{"formula": "CuTe2I", "sg": "P21/c", "lab value": "volume 30.99 Å³/atom (diffraction)", "xc": "DFT-PBE", "average volume per atom [Å^3/atom]": 35.3}
{"formula": "hexagonal Ni2MgH6", "sg": "No. 191", "xc": "DFT-r2SCAN", "ΔHf [eV/atom]": -0.05}
{"formula": "orthorhombic ZnMgS2", "sg": "No. 33", "xc": "DFT-PBE", "average volume per atom [Å^3/atom]": 21.6}
{"formula": "monoclinic CoS2O7", "sg": "No. 5", "xc": "PBEsol+U+V", "PBEsol+U+V d-orbital weight at the VBM [%]": 3, "average linear-response Hubbard U [eV]": 8.70, "mean extended Hubbard parameter V for metal–ligand pairs (linear response) [eV]": 1.39}
{"formula": "Sr2Pd3Au3Ga4", "sg": "P6/mmm", "xc": "DFT-r2SCAN", "ΔHf [eV/atom]": -0.64}
{"formula": "trigonal AlMgLiF6", "sg": "No. 149", "xc": "DFT-HSE06", "ΔHf [eV/atom]": -3.54}
{"formula": "trigonal ReW3C3", "sg": "No. 156", "xc": "r2SCAN+rVV10", "average volume per atom [Å^3/atom]": 11.0}
{"formula": "orthorhombic VFeO3", "sg": "No. 33", "lab value": "VFeO3 (phase not stated): saturation moment per atom 0.03 μB (4.2 K, at 11 kG, weak net moment, vibrating coil magnetometer)", "xc": "r2SCAN+U", "maximum local moment m_max [μB]": 3.40, "μ0M [T]": 0.00, "energy of the lowest non-ferromagnetic order relative to the ferromagnetic state [meV per magnetic atom]": -10}
{"formula": "cubic AgCs", "sg": "No. 216", "xc": "DFT-PBE", "ΔHf [eV/atom]": 0.18}
{"formula": "tetragonal Mn2MgSeF4", "sg": "No. 115", "xc": "r2SCAN+U", "ΔHf [eV/atom]": -2.73}
{"formula": "tetragonal CoS", "sg": "No. 136", "xc": "DFT-r2SCAN", "magnetic moment [Bohr magnetons per atom]": 0.00}
{"formula": "monoclinic ZnLi2B2O5", "sg": "No. 4", "xc": "DFT-r2SCAN", "ΔHf [eV/atom]": -2.35}
{"formula": "B2 ThTe", "xc": "DFT-PBE", "magnetic moment [Bohr magnetons per atom]": 0.00}
{"formula": "CaYAlO4", "sg": "I4mm", "xc": "DFT-HSE06", "ΔHf [eV/atom]": -3.32}
{"formula": "orthorhombic InMnBa2O5", "sg": "No. 46", "xc": "r2SCAN+U", "ΔHf [eV/atom]": -2.43}
{"formula": "tetragonal CoPa2Sb4", "sg": "No. 115", "xc": "r2SCAN+rVV10", "mass per unit volume [g/cm³]": 10.04, "cohesive energy Ec [eV/atom]": 4.88, "DOS at EF [per eV per atom]": 0.324}
{"formula": "CaPtTeO6", "sg": "P312", "xc": "r2SCAN+rVV10", "mass per unit volume [g/cm³]": 6.56, "energy relative to competing phases [meV per atom]": -47, "cohesive energy Ec [eV/atom]": 4.72}
{"formula": "La2IrSi2", "sg": "Cc", "xc": "DFT-PBE", "average volume per atom [Å^3/atom]": 22.2}
{"formula": "C36 ScFe2", "sg": "P63/mmc", "xc": "DFT-r2SCAN", "mass per unit volume [g/cm³]": 5.96, "energy relative to competing phases [meV per atom]": 8, "cohesive energy Ec [eV/atom]": 4.61, "DOS at EF [per eV per atom]": 0.60}
{"formula": "tetragonal AuRbO", "sg": "No. 139", "xc": "r2SCAN+rVV10", "average volume per atom [Å^3/atom]": 23.3}
{"formula": "tetragonal MgLi2SiO4", "sg": "No. 121", "xc": "DFT-r2SCAN", "mass per unit volume [g/cm³]": 2.69, "cohesive energy Ec [eV/atom]": 5.39}
{"formula": "MgCoMnF6", "sg": "P42nm", "xc": "r2SCAN+U", "ΔHf [eV/atom]": -3.05}
{"formula": "monoclinic Bi3Sr3K4Se10", "sg": "No. 12", "xc": "r2SCAN+rVV10", "mass per unit volume [g/cm³]": 5.02, "cohesive energy Ec [eV/atom]": 3.53, "DOS at EF [per eV per atom]": 0.688}
{"formula": "tetragonal Fe2Ba3F10", "sg": "No. 139", "xc": "DFT-r2SCAN", "maximum local moment m_max [μB]": 3.52, "μ0M [T]": 0.00, "energy of the lowest non-ferromagnetic order relative to the ferromagnetic state [meV per magnetic atom]": 0.0}
{"formula": "NaTlS2", "sg": "I4/mcm", "xc": "DFT-r2SCAN", "ΔHf [eV/atom]": -0.65}
{"formula": "orthorhombic Hg3Cs2Te4", "sg": "No. 72", "xc": "DFT-PBE", "theoretical minimum direct band gap [eV]": 1.02}
{"formula": "Tl5YS4", "sg": "P2/m", "xc": "DFT-r2SCAN", "high-frequency dielectric constant ε∞ (r2SCAN)": 9.13}
{"formula": "trigonal Ru2PbO6", "sg": "No. 162", "xc": "r2SCAN linear response, Monte Carlo", "Néel point calculated by the linear-response method [K]": 425}
{"formula": "Rb2CuCl3", "sg": "Pnma", "xc": "HSEsol", "magnetic moment [Bohr magnetons per atom]": 0.00}
{"formula": "orthorhombic AlBa2LiSi2", "sg": "No. 25", "xc": "DFT-r2SCAN", "average volume per atom [Å^3/atom]": 28.4}
{"formula": "Cs2PtAu2(CN)4", "sg": "P-1", "xc": "r2SCANh", "theoretical energy gap [eV]": 2.72}
{"formula": "tetragonal Zn5AgRh4", "sg": "No. 83", "xc": "DFT-r2SCAN", "average volume per atom [Å^3/atom]": 13.7}